Simulation summary

rSCAN run on B₂AlPSb₂ in I4̄m2, tetragonal finished: computed band gap = 0.00 eV
GW (G0W0@PBE) run on GaAl3N4 in P3m1 finished: computed band gap = 4.84 eV [measured: Al0.75Ga0.25N (alloy, wurtzite, P63mc): band gap 5.25 eV (film, 300 K, deep-UV photoluminescence)]
DFT-PBEsol run on Rb2HgO2 in I4/mmm, on the lattice of Cs2HgO2 finished: computed band gap = 1.95 eV
DFT-PBEsol run on NaCl-type BaO, under 1.5 GPa pressure finished: computed band gap = 1.76 eV [measured: BaO (Fm-3m) at ambient pressure: band gap 4.2 eV (single crystal)]
optB86b-vdW run on RuIrAgCu intermetallic in P3m1, trigonal finished: computed band gap = 0.00 eV
GW (G0W0@PBE) run on cesium gold telluride (CsAu₃Te₂) in P3̄m1, trigonal finished: computed band gap = 2.71 eV
HSE06@PBE run on Li3Sb in Fm-3m finished: computed band gap = 1.22 eV [measured: band gap 1.25 eV (β)]
HSE06@PBE run on GaBAsSb in R3m, rhombohedral, +2.4% equibiaxial strain in (0001), other strain components zero finished: computed band gap = 1.16 eV
WC run on rock-salt NaBr in Fm-3m finished: computed band gap = 4.08 eV [measured: band gap 7.7 eV (single crystal)]
DFT (LDA) run on HfZrBSi in P4/mmm, tetragonal finished: computed band gap = 0.00 eV
SCC-DFTB (tight binding) run on diamond cubic Si in Fd-3m finished: computed band gap = 1.27 eV [measured: band gap 1.12 eV (adamantine, 300 K)]
DFT-PBEsol run on beta1-Cu₃Al, +2.4% equibiaxial strain in (001), other strain components zero finished: computed band gap = 0.00 eV